DFT results

| Compound | Symmetry | Functional | Volume [Å^3/atom] | measured |
|---|---|---|---|---|
| CaGeCl4 | P2/c | vdW-DF-cx | 26.3 | - |
| NaSrTbCl6 | P3 | DFT-r2SCAN | 23.5 | - |
| Ca2BiI | R-3m, rhombohedral | DFT-r2SCAN | 36.0 | - |
| InVO4 | Cmcm, orthorhombic | DFT-r2SCAN | 13.6 | volume = 13.53 Å³/atom (diffraction) |
| Na2ThP2 | P-3m1, trigonal | r2SCAN+rVV10 | 24.3 | - |
| ReMnIr2 | Pmm2, orthorhombic | DFT-r2SCAN | 14.0 | - |
| Al5O6(BO3) | Cmc21 | DFT-r2SCAN | 10.9 | volume = 10.91 Å³/atom (diffraction) |
| BaCaTi2O6 | R3m, rhombohedral | DFT-r2SCAN | 12.3 | - |
| LaIrP | P213 | DFT-r2SCAN | 20.9 | - |
| HfPdPb | P4/nmm, tetragonal | r2SCAN+rVV10 | 21.8 | - |
| Ni2Cu3Zn | P4mm | DFT-r2SCAN | 11.4 | - |
| KHo(CO3)2 | C2/c, monoclinic | DFT-r2SCAN | 12.8 | - |
| CuNbO3 | C2/m, monoclinic | DFT-r2SCAN | 13.8 | volume = 13.54 Å³/atom (diffraction) |
| CsZnP | P63/mmc, hexagonal | r2SCAN+rVV10 | 27.7 | - |
| InAlO3 | R3m, rhombohedral | DFT-r2SCAN | 10.9 | - |
| PbPo(BO3)2 | R-3, rhombohedral | r2SCAN+rVV10 | 13.2 | - |
| CaAl2Si2-type BaCd2As2 | - | r2SCAN+rVV10 | 27.2 | - |
| SmLu2Pd2 | R3 | DFT-r2SCAN | 23.7 | - |
| NiCu2Zn3 | P4/mmm, tetragonal | DFT-r2SCAN | 12.2 | - |
| LaMgSnSb | P4/nmm, tetragonal | DFT-r2SCAN | 28.1 | - |
| CsSrPd4 | F-43m, cubic | DFT-r2SCAN | 21.1 | - |
| SnSb2Te4 | R-3m | r2SCAN+rVV10 | 32.5 | volume = 31.94 Å³/atom (diffraction) |
| Ba2IrGa | Pnma | DFT-r2SCAN | 31.8 | - |
| Sr2NiZrO6 | R-3, rhombohedral | r2SCAN+U | 12.1 | - |